DFT results

Within r²SCAN, Hf2ZrTi3Ge2Si (space group Amm2, #38) (cell parameters taken from ZrNb2Ti3Ge2Si) is found to have a theoretical band gap of 0.00 eV. Within r²SCAN, BaSrTiRuO6 (space group F-43m, #216) (uniaxial strain ∥ [111]: +3%) is found to have a density of states N(E) averaged over approximately E_F ± 0.2 eV of 0.220 states/eV per atom, a spin polarisation near the Fermi level of -100 %, a highest spin moment of any atom of 1.254 μ_B, a ΔE vs. the undeformed cell of 8.745 meV/atom and a uniaxial stress σ (positive in tension) of 7.503 GPa. Within PBEsol, W4CoAl3 (space group Cm, #8) (cell parameters taken from Ti4CoAl3) is found to have a theoretical band gap of 0.00 eV. Within B3PW91, SnPtO4 (space group I4_1md, #109) is found to have a theoretical band gap of 2.87 eV. Within r²SCAN+D3(BJ), C2H4N2S2 (space group P2_1/c, #14) is found to have a theoretical band gap of 2.44 eV. Nb2MoAl12 (space group Cm, #8) (uniaxial strain ∥ [010]: -1%) was studied in r²SCAN, where its lattice parameter along the a axis equals 5.326 Å, its unit-cell edge length b equals 17.76 Å, its c equals 5.275 Å, its crystallographic density D_x equals 4.090 g/cm^3, its average nearest-neighbor distance ⟨d_NN⟩ equals 2.643 Å and its min. Mo–1NN distance equals 2.583 Å. Within GLLB-SC, Na2SeS (space group P63mc) (+1.6% biaxial strain in the (10-10) plane) is found to have an electron effective mass m* of 0.48 m0. Within PBEsol, Cu2CdSiTe4 (space group Ama2) is found to have a mean atomic volume of 27.4 A^3/atom. Zr2TiPd2Ni2As4 (space group Pm) (+1.5% biaxial strain in the (001) plane) was studied in r²SCAN, where its reflectivity at 589 nm equals 51.15 %, its 589 nm refractive index equals 3.466, its extinction coefficient at 589 nm equals 2.905, its 193 nm refractive index equals 1.833 and its extinction coefficient at 193 nm equals 2.027. Within r²SCAN+D3(BJ), VSCl (space group C2/m, #12) (uniaxial strain ∥ [010]: -0.8%) (remark: doubtful: the average over energy may be far from the value at the Fermi level itself, and can even change the other way) is found to have a density of states N(E) averaged over approximately E_F ± 0.2 eV of 0.574 states/eV per atom. B2 AgSc (space group Pm-3m) (-0.5% biaxial strain in the (001) plane) was studied in PET-OMat-S (machine-learned potential), where its mean atomic volume equals 20.3 A^3/atom. In the lab, unstrained AgSc (Pm-3m) shows a volume of 19.86 Å³/atom (diffraction). Within HSE06, SrCaCuO2F2 (space group Cmcm, #63) is found to have a formation energy per atom of -2.70 eV per atom. Within MACE-MPA-0 (machine-learned potential), LaPd2GeSb (space group P4/nmm, #129) is found to have a second-order elastic constant C44 of 34.14 GPa, a Hill-averaged Poisson ratio of 0.353, a longitudinal acoustic velocity (polycrystalline average) of 3.962 km/s, a S-wave velocity of the polycrystalline material of 1.889 km/s and a Debye temperature from elastic wave velocities of 227.7 K. Within LDA, CSe2 (space group P4_2/mnm, #136) (at 4 GPa) is found to have a minimum optical phonon frequency ω_min at the Γ point (imaginary modes negative) of 41.53 1/cm. Within B1WC, SnSiN2 (space group Ima2, #46) (at 10 GPa) is found to have a theoretical band gap of 0.90 eV. LaYCu2Si2 (space group P-3m1, #164) was studied in SevenNet-0 (machine-learned potential), where its bulk modulus equals 86 GPa.